First-principles data

TmAu3 (Pmmn) by LAK => unit-cell edge length a 5.051 Å, unit-cell parameter b 6.353 Å, lattice parameter c 5.173 Å [experiment: a = 5.068, b = 6.03, c = 4.93 Å (diffraction, on the paper's own axes)]
fluorite uranium dioxide by PBE => unit-cell edge length a 5.419 Å [experiment: a = 5.47 Å (cubic)]
YAuGe (P63mc) by r²SCAN => unit-cell edge length a 4.422 Å, lattice parameter c 7.414 Å [experiment: a = 4.41, c = 7.309 Å (diffraction)]
C15 HoIr2 by HSEsol => unit-cell edge length a 7.434 Å [experiment: a = 7.49 Å (C15 Cu2Mg type)]
orthorhombic perovskite scandium aluminate by HSE06+D3 => unit-cell edge length a 5.181 Å, unit-cell parameter b 7.131 Å, lattice parameter c 4.884 Å [experiment: a = 5.232, b = 7.204, c = 4.937 Å (diffraction, on the paper's own axes)]
cubic mercuric fluoride (Fm-3m, #225) by LAK => unit-cell edge length a 5.606 Å [experiment: a = 5.54 Å (fluorite type)]
Na2In2SiS6 (Cc) by AM05 => unit-cell edge length a 11.973 Å, unit-cell parameter b 8.034 Å, lattice parameter c 12.336 Å, lattice parameter β 107.76 deg
YNiSi3 (Cmmm) by MS2 => unit-cell edge length a 3.905 Å, unit-cell parameter b 20.887 Å, lattice parameter c 3.940 Å [experiment: a = 3.93, b = 21.021, c = 3.96 Å (single crystal, single-crystal X-ray diffraction, on the paper's own axes)]
half-Heusler TiCoSn by RPBE => unit-cell edge length a 6.003 Å [experiment: a = 6.009 Å (diffraction)]
cubic cesium hexabromostannate by PBEsol => unit-cell edge length a 10.813 Å [experiment: a = 10.826 Å (cubic vacancy-ordered perovskite, powder XRD)]
B2 YAg by MS2 => unit-cell edge length a 3.613 Å [experiment: a = 3.62 Å (CsCl type, 298 K)]
FeCr2O4 (Fd-3m) by r2SCAN0 => unit-cell edge length a 8.348 Å [experiment: a = 8.377 Å (cubic spinel, 298 K)]
defect pyrochlore silver antimonate by HSE06+D3 => unit-cell edge length a 10.211 Å [experiment: a = 10.25 Å]
D024 TiPd3 (P63/mmc, #194) by r2SCANh => unit-cell edge length a 5.493 Å, lattice parameter c 8.962 Å [experiment: a = 5.49, c = 8.98 Å (DO24)]
hexagonal Ti3GeC2 (P63/mmc, #194) by vdW-DF2 => unit-cell edge length a 3.163 Å, lattice parameter c 18.157 Å [experiment: a = 3.087 Å (powder, X-ray diffraction)]
orthorhombic ZrGeTe4 (Cmc21, #36) by vdW-DF-cx => unit-cell edge length a 3.969 Å, unit-cell parameter b 15.816 Å, lattice parameter c 10.965 Å [experiment: a = 3.979, b = 15.93, c = 10.996 Å (150 K, diffraction, on the paper's own axes)]
FeSi-type chromium monosilicide by PBEsol => unit-cell edge length a 4.548 Å [experiment: a = 4.629 Å (cubic B20, X-ray diffraction)]
scheelite-type barium molybdate (I41/a, #88) by MS2 => unit-cell edge length a 5.609 Å, lattice parameter c 12.753 Å [experiment: a = 5.581, c = 12.819 Å (tetragonal, ball-milled 30 min at 850 rpm, 27 nm crystallites, powder XRD)]
cubic Laves phase GdRh2 by r2SCANh => unit-cell edge length a 7.509 Å [experiment: a = 7.514 Å (MgCu2 type, Gd-rich sample)]
NaMgF3 (Pnma) by vdW-DF-cx => unit-cell edge length a 5.543 Å, unit-cell parameter b 7.728 Å, lattice parameter c 5.397 Å [experiment: a = 5.484, b = 7.654, c = 5.325 Å (293 K, diffraction, on the paper's own axes)]
cubic niobium nitride by vdW-DF2 => unit-cell edge length a 4.520 Å [experiment: a = 4.39 Å (δ, cubic)]
C54 TiSi2 (Fddd) by MS2 => unit-cell edge length a 4.780 Å, unit-cell parameter b 8.218 Å, lattice parameter c 8.508 Å [experiment: a = 4.8, b = 8.268, c = 8.552 Å (diffraction, on the paper's own axes)]
strontianite (strontium carbonate) (Pnma, #62) by HSE06 => unit-cell edge length a 6.095 Å, lattice parameter c 8.428 Å [experiment: a = 5.11 Å (oP20, on the paper's own axes)]
B2 HfRu by SCAN => unit-cell edge length a 3.209 Å [experiment: a = 3.233 Å (diffraction)]